DFT results

vdW-DF2 run on PdMnS2 in R-3m finished: calculated band-gap energy = 0.00 eV
r²SCAN run on Ag5Pt in P4/mmm finished: a-axis lattice constant = 2.856 Å, lattice constant c = 12.38 Å, ρ_calc = 12.07 g/cm³, average nearest-neighbor distance = 2.851 Å, minimum distance between any two atoms = 2.847 Å
optB88-vdW run on MgCrAlO4 in Imma finished: calculated band-gap energy = 0.00 eV
r2SCAN+rVV10 run on AlSc2Y3N6 in C2/m, (010) facet, t_film = 9.8 Å finished: EA = 1.87 eV
r²SCAN run on HfWSi in Pnma, neutral Hf vacancy, 24-atom cell, from the pure elements finished: E_form = 4.01 eV
PBEsol+DMFT run on MnCs3I5 in I4/mcm, neutral missing I atom (v_I) (next to 6 Cs), 36-atom host supercell finished: largest long-lived d-shell local moment in the paramagnetic state = 4.868 Bohr magnetons, maximum equal-time d-shell moment = 4.882 Bohr magnetons
HSE06 run on FeSi-type AlPd, Cu on the Al site (Cu_Al), 1 out of 16 finished: density of states N(E) averaged over approximately EF ± 0.4 eV = 0.287 states/eV per atom
PBEsol+DMFT run on La3Fe2B2N3 in I4/mmm, (100) surface, 3.6 Å film finished: calculated band-gap energy = 0.00 eV
r²SCAN run on Pt4MoNb in Pmmm finished: density of states N(E) averaged over approximately EF ± 0.4 eV = 0.567 states/eV per atom
PBEsol run on AgAu5Pd2 in Pbam finished: density of states N(E) averaged over approximately EF ± 0.4 eV = 0.366 states/eV per atom
HSE06 run on beta-Y2Si2O7 in C2/m, Mo substituting for Y, 1 in 6 (remark: doubtful: two programs disagree under PBEsol) finished: max. atomic spin moment ms = 2.011 Bohr magnetons
MS0 run on Pd6HfSc in P63/mmc, neutral missing Hf atom (v_Hf), 32-atom host supercell finished: density of states N(E) averaged over approximately EF ± 0.4 eV = 0.704 states/eV per atom
LDA run on cesium hexafluoroplatinate(IV) in P-3m1, (10-10) facet, t_film = 10.7 Å finished: calculated band-gap energy = 2.52 eV
r2SCAN+rVV10 run on Pb5S2I6 in C2/m finished: cell volume per atom = 35.7 Å^3/atom [measured: volume 35.26 Å³/atom (diffraction)]
PBEsol run on Ni5PdFe4 in Pmmm finished: a-axis lattice constant = 2.525 Å, lattice parameter b = 3.493 Å, lattice constant c = 12.71 Å, ρ_calc = 9.228 g/cm³, average nearest-neighbor distance = 2.466 Å, minimum distance between any two atoms = 2.446 Å
HSE12s run on NiIrY2 in Amm2, (010) facet, t_film = 3.9 Å (remark: doubtful: it includes the strain energy of another functional's geometry) finished: surface energy = 1.30 J/m²